- Rb2CuCl4 [Cmce]: r2SCAN+U+rVV10 volume 27.7 Å³/atom [experiment: volume = 28.70 Å³/atom (diffraction)]
- rhombohedral boron carbide: LAK volume 7.5 Å³/atom
- calcium metatantalate [Pnma]: HSE06+D3 volume 12.1 Å³/atom [experiment: volume = 12.41 Å³/atom (diffraction)]
- melilite-type dicalcium magnesium disilicate: PBE0 volume 12.8 Å³/atom [experiment: volume = 12.81 Å³/atom (diffraction)]
- Bi2MoO6 [P21/c]: revPBE+D3 (remark: D3 may have made this false) volume 15.1 Å³/atom [experiment: Bi2MoO6 (Pca21): volume = 13.62 Å³/atom (diffraction)]
- Pb$_{5}$S$_{2}$I$_{6}$ [C2/m]: DFT-r2SCAN volume 37.5 Å³/atom [experiment: volume = 35.26 Å³/atom (diffraction)]
- CrB-type niobium monoboride [Cmcm]: optB88-vdW volume 11.5 Å³/atom [experiment: volume = 11.39 Å³/atom (diffraction)]
- Ag7PbP3S12 [P21/c]: vdW-DF3-opt2 volume 21.3 Å³/atom [experiment: volume = 21.37 Å³/atom (293 K, diffraction)]
- Cs$_{2}$Ag$_{2}$TiS$_{4}$ [P4$_{2}$/mcm]: revPBE volume 30.8 Å³/atom [experiment: volume = 27.35 Å³/atom (153 K, diffraction)]
- corundum (aluminum oxide): revTPSS volume 8.6 Å³/atom [experiment: volume = 8.49 Å³/atom (diffraction)]
- ferruccite (sodium fluoroborate): rev-vdW-DF2 volume 12.0 Å³/atom [experiment: volume = 12.11 Å³/atom (diffraction)]
- YAB (YAB): vdW-DF-cx volume 9.1 Å³/atom [experiment: volume = 9.02 Å³/atom (diffraction)]
- paraelectric SbSI [Pnma]: DFT-PBE volume 34.0 Å³/atom [experiment: volume = 29.49 Å³/atom (diffraction)]
- Magnéli phase V$_{5}$O$_{9}$: PBE+U volume 10.5 Å³/atom [experiment: volume = 10.00 Å³/atom (diffraction)]
- Na2Be4(B2O5)(BO3)2 [P1]: DFT-HSE06 volume 9.6 Å³/atom
- Cs$_{2}$ZnGe$_{3}$Te$_{8}$ [P2$_{1}$2$_{1}$2$_{1}$]: DFT-PBEsol volume 34.8 Å³/atom [experiment: volume = 35.86 Å³/atom (293 K, diffraction)]